First-principles data

crystal & space group & system & theory & remark & result & experiment \\
\hline
Sr3Pd & Cmcm & Ba substituting for Sr (14-fold site), 1 in 18 & PBEsol & - & ΔE_sub 0.0 eV & - \\
Mo3WCr9 & R3m & - & r2SCAN & - & density ρ 9.334 g/cm^3; mean nearest-neighbor separation 2.447 angstrom; a-axis lattice constant 4.719 angstrom; cell length c 26.00 angstrom; mean nearest-neighbour (NN) distance of tungsten for a coordination number of 15 2.805 angstrom; mean nearest-neighbour (NN) distance of molybdenum for a coordination number of 15 2.806 angstrom & - \\
Ga2B2P3Sb & P1 & substitutional Si impurity at the P site (site 2 of 6), 1 of 12 replaced & LDA & - & calculated energy gap between occupied and unoccupied states 0.000 eV & - \\
Mo5B2P & Fmmm & substitutional Se impurity at the P site, 1 of 4 replaced & HSE06 & - & density of states within about 0.4 eV of the Fermi energy 0.505 states/eV per atom & - \\
SrYAu2Zn2(11-20) surface & P-3m1 & d_slab = 6.8 Å & HSEsol & - & work function 3.4 eV & - \\
Ba2HgPSb(010) surface & P2_1/m & d_slab = 11.7 Å & HSE06 & - & ionisation energy 4.0 eV & - \\
ZrBrCl & P21/m & sheet, 1 layer & r²SCAN+D3(BJ)-ATM & - & formation energy -1.8 eV per atom & - \\
Ba2Ag4SbAs3 & C222 & Pb substituting for As (5-fold site), 1 in 9 & r2SCAN & - & density of states within about 0.4 eV of the Fermi energy 0.332 states/eV per atom & - \\
YTaAl(100) surface & P4/nmm & d_slab = 10.1 Å & vdW-DF & doubtful: it includes the strain energy of another functional's geometry & γ_surf 1.6 J/m2 & - \\
Hf5MoRu4(110) surface & P4/mmm & d_slab = 6.8 Å & r²SCAN+D3(BJ)-ATM & - & work function 4.5 eV & - \\
MoAs2 & C2/m & - & HSE06 & doubtful: it includes the strain energy of another functional's geometry & formation energy -0.3 eV per atom & - \\
TiWMoAl & F-43m & (110) surface, 4.4 Å film & PBEsol & - & γ_surf 2.3 J/m2 & - \\
HfTa2TiSe8 & - & substitutional Br impurity at the Se site (site 1 of 8) in a sheet, 1 of 32 replaced & r2SCAN & - & a-axis lattice constant 3.590 angstrom; lattice parameter b 12.46 angstrom; vertical distance between the top and bottom atoms 3.414 angstrom; average bond length at the dopant site (3 nearest neighbors) 2.815 angstrom; change in the in-plane area per atom 0.315 % & - \\
MgMnRhPt & - & (110)-oriented slab, approximately 9 Å thick, with Cd on the outermost Mg sites & r2SCAN & - & density of states within about 0.2 eV of the Fermi energy 0.513 states/eV per atom; spin polarisation of the electronic states near the Fermi level 1.87 %; maximum local spin moment 4.213 μB & - \\
SnWMoS6 & Cm & nanosheet, number of layers: 2 & HISS+SOC & - & calculated Eg 1.2 eV & - \\
La2YIn3Se6 & C2/m & - & HSE06 & - & calculated Eg 1.5 eV & - \\
Mg2YCu2Ge2 & R-3m & As substituting for Ge, 1 in 14 & LDA & doubtful: it includes the strain energy of another functional's geometry & ΔE_sub 0.0 eV & - \\
FePbO3 & R-3 & - & HSE06 & doubtful: the run may have ended in a false, metastable or unconverged electronic or spin state & maximum local spin moment 2.129 μB & FePbO3 (charge-ordered orthorhombic perovskite superstructure, Cmcm): ordered moment 3.8 μB (for Fe, 2 K, neutron powder diffraction) \\
Ba2Ag3In6 & P-62m & - & r2SCAN & - & calculated Eg 0.0 eV & - \\
Ta3WSe8 & Cm & neutral Se vacancy (site 8 of 8), 36-atom cell & r2SCAN & - & density of states within about 0.4 eV of the Fermi energy 0.318 states/eV per atom & - \\
LaNi2SnP & - & (100)-oriented slab, ≈11-Å-thick layer with the outermost La substituted by Y, indices in the ordered crystal's lattice basis & WC & - & calculated Eg 0.0 eV & - \\
VW & Pm-3m & neutral B interstitial, 32-atom cell, W-rich & PBEsol & - & formation enthalpy 0.9 eV & - \\
Ti6ZnBi & Pm-3 & Mg substituting for Bi, 1 in 4 & r²SCAN+SOC & doubtful: the average over energy may be far from the value at the Fermi level itself, and can even change the other way & density of states within about 0.4 eV of the Fermi energy 1.306 states/eV per atom & - \\
SrRhPF & P4/nmm & S substituting for P, 1 in 8 & r2SCAN & - & density of states within about 0.4 eV of the Fermi energy 0.334 states/eV per atom & - \\